compound & space group & system & theory & result & measured \\
\hline
K₂CdZnP₂ & Pmma & temperature: 300 & Boltzmann equation in PET-MAD, on a structure that the potential relaxed and DFT didn't & mean LTC at room temperature (phonon Boltzmann equation, machine-learned force field) 3.54 W/(m·K); lattice thermal conductivity (LTC) along the highest-LTC direction, MLFF-based BTE, 300 K 4.84 W/(m·K); MLIP-BTE phonon thermal conductivity at room temperature, minimised over all directions 1.59 W/(m·K); κ_L anisotropy (max/min) at room temperature from the phonon BTE with an ML potential 3.04; directionally averaged lattice thermal conductivity κ_L of the isotopically pure crystal at room temperature from the phonon BTE with an ML potential 3.66 W/(m·K); avg. phonon linewidth/frequency (300 K, BTE, ML potential) 1.12 % & - \\
yttrium dititanate & P2₁ & - & DFT (r2SCAN) & largest e_33 over all crystal orientations 1.53 C m⁻²; piezoelectric charge coefficient d_33 along the direction of its maximum 5.5 pC/N; largest g_33 over all crystal orientations 20.2 mV m/N; largest shear piezoelectric strain constant 5.6 pC/N; d_h 4.9 pC/N; max. k_t² 2.8 % & - \\
α-beryllium sulfate & - & temperature: 300 & r2SCAN+rVV10 & κ_L,c(300 K) from DFT (r2SCAN) + phonon BTE 17.62 W/(m·K) & - \\
ZrMoC₂ & R3m & - & DFT (r2SCAN) & calculated density 7.51 g cm⁻³; decomposition energy (negative if stable) 120 meV per atom; E_coh per atom 7.11 eV/atom; total DOS at the Fermi energy 0.03 per eV per atom & - \\
CsRbZnSiTe₄ & C2/c & no spin & hybrid DFT (HSE06) & calculated direct gap E_g^dir 2.13 eV; calculated density 4.08 g cm⁻³ & - \\
La₆Ni₆P₁₇ & I4̄3m & - & DFT (r2SCAN) & K_0 106 GPa & - \\
Na₂IrTaO₆ & P2₁/c & - & DFT (r2SCAN) & calculated density 7.56 g cm⁻³; decomposition energy (negative if stable) 27 meV per atom; E_coh per atom 5.44 eV/atom; total DOS at the Fermi energy 0.21 per eV per atom & - \\
rutile-type beryllium fluoride & - & - & DFT (r2SCAN) & calculated density 3.46 g cm⁻³; E_coh per atom 5.09 eV/atom & BeF2 (amorphous): density 1.986 g/cm³ (298 K); BeF2 (phase not stated): cohesive energy 5.195 eV per atom (experimental atomization energy per formula unit) \\
BaPb2Si3O9 & C2/c & (11-1) surface & DFT (r2SCAN) & surface energy per unit area 0.45 J/m^2 & - \\
Zr₈N₅ & P4̄m2 & - & isotropic Eliashberg theory in r2SCAN & T_c (isotropic Migdal–Eliashberg) 0.4 K & - \\
BaMg₂Si₂O₇ & Pnma & - & hybrid DFT (HSE06) & calculated direct gap E_g^dir 6.22 eV & - \\
rutile germanium dioxide & P4₂/mnm & - & hybrid DFT (HSE06) & aa component of the lattice thermal conductivity tensor at room temperature (phonon Boltzmann equation, DFT-HSE06) 38.28 W/(m·K); HSE06-BTE κ_l ∥ b at room temperature 38.28 W/(m·K); HSE06 κ_ph(300 K) along the crystallographic c axis from the Peierls–Boltzmann equation 62.82 W/(m·K); κ-weighted median phonon MFP (HSE06, BTE, 300 K) 63.7 nm; average lattice thermal conductivity without isotope scattering at room temperature from the Boltzmann transport equation using HSE06 48.92 W/(m·K); fraction of the scattering of heat-carrying phonons arising from four-phonon (4ph) processes in an HSE06 Boltzmann transport calculation at room temperature 2.5 % & GeO2 (P42/mnm): thermal conductivity 52.9 W/(m K) (film, 1100 nm, along c, 300 K, time-domain thermoreflectance) \\
L10 MnGa & P4/mmm & (110) surface plane & DFT (r2SCAN) & vacuum work function 4.44 eV & - \\
Sr3Si4As & R-3m & - & r2SCAN+rVV10 & rigidity modulus 29 GPa; elastic modulus (E) 75 GPa & - \\
MgHf₂CoNi₂Sb₃ & Pnma & - & DFT (r2SCAN) & formation energy -0.41 eV/atom & - \\
Cu₃ZnPo₄ & I4̄2m & - & r2SCAN+rVV10 & spectral width of the transparent region above the lowest plasmon frequency 0.00 eV; spectral width of the hyperbolic region 0.00 eV; chroma C* 48; CIE L* 55; a* (CIE 1976 L*a*b*) 45; CIELAB b* 17 & - \\
TiSnGe₂Se₆ & R3 & - & r2SCAN+rVV10 & exfoliation energy per unit area 18.0 meV/Å² & - \\
Ca2TiNbO6 & R-3 & - & r2SCAN+rVV10 & transport spin polarization (negative if minority spins dominate) 0.00 %; root-mean-square band velocity at E_F 4.43 10⁵ m/s; ω_p,min over all directions 3.29 eV; ρλ 19.5 10⁻¹⁶ Ω m²; resistivity × electron MFP, best axis 18.4 10⁻¹⁶ Ω m²; ρλ along the worst axis 20.1 10⁻¹⁶ Ω m² & - \\
Li2CdCl4 & P4122 & temperature: 600, bands: hse06, carriers: electrons, doping: 19 & AMSET without the carriers' screening of phonons (r2SCAN's bands fitted to HSE06's, with spin-orbit coupling) & AMSET-calculated electron mobility μ_e at 600 K 6 cm²/(V s); AMSET electron mobility along the second-best axis at 600 K 6 cm²/(V s); polar optical phonon (POP) fraction of intrinsic electron scattering at 600 K 99 %; Fröhlich scattering rate for electrons in the pristine material at 600 K 519.2 per ps; AMSET carrier mobility at an n-type doping level of 10¹⁹ cm⁻³ and T = 600 K 5 cm²/(V s); σ (AMSET, n_e = 10¹⁹ cm⁻³, T = 600 K) 9 S/cm & - \\
Zn2Be3Si5N10 & Pc & - & hybrid DFT (HSE06) & magnetization M 0.00 μ_B/atom & - \\
Ca₂Mg(CO₃)₃ & P31c & - & DD-r2SCANH & E_g^dir − E_g (DD-r2SCANH) 0.50 eV & - \\
SmVO4 & P21/c & - & r2SCAN+U & calculated density 5.67 g cm⁻³; decomposition energy (negative if stable) 50 meV per atom & - \\
MgV2O3 & P-3m1 & - & r2SCAN+U & calculated density 4.92 g cm⁻³; decomposition energy (negative if stable) 5 meV per atom & - \\
SrCa₃Cl₈ & Pm3̄m & (111) surface plane & DFT (r2SCAN) & valence band maximum below the vacuum level 7.61 eV & - \\
Ca₄ZrN₃ & P2₁/m & - & DFT (r2SCAN) & K_0 60 GPa & - \\
In₃AsSe₆ & P1̄ & - & r2SCAN+rVV10 & magnetization M 0.00 μ_B/atom & - \\
TaNb₂O₆ & P4₂/mnm & - & DFT (r2SCAN) & magnetization M 0.00 μ_B/atom & - \\
Sc₂VMoC₄ & P6₃/mmc & - & linear response in r2SCAN & r2SCAN electron-phonon coupling strength 0.79 & - \\
W3Si2O12 & Pbcn & - & r2SCAN+U & volume per atom 14.9 Å^3/atom & - \\
TiTaN₂ & P6₃/mmc & - & DFT (PBEsol) & rigidity modulus 184 GPa; elastic modulus (E) 466 GPa & - \\
CaCrP2O7 & Cc & - & r2SCAN+U & calculated density 3.27 g cm⁻³; decomposition energy (negative if stable) 43 meV per atom & - \\
CdGeAs2 & I-42d & temperature: 300, grain: 50 & Boltzmann equation in PET-MAD, on a structure that the potential relaxed and DFT didn't & MLIP-BTE fraction of phonon thermal conductivity arising from intermode tunneling at room temperature 1.56 %; τ_4ph⁻¹/τ_tot⁻¹ for heat-carrying phonons at room temperature (machine-learned potential, Boltzmann equation) 12.2 %; thermal-conductivity-weighted median phonon mean free path at room temperature from the BTE with a machine-learning interatomic potential 255.6 nm; BTE-calculated a-axis lattice thermal conductivity κ_L at room temperature using a machine learning potential (MLP) 8.14 W/(m·K); κ_L along b at room temperature (BTE, MLIP) 8.14 W/(m·K); κ_ph ∥ c (300 K, BTE, ML potential) 8.34 W/(m·K) & thermal conductivity 4.18 W/(m K) (single crystal, in the basal plane), thermal conductivity 4.8 W/(m K) \\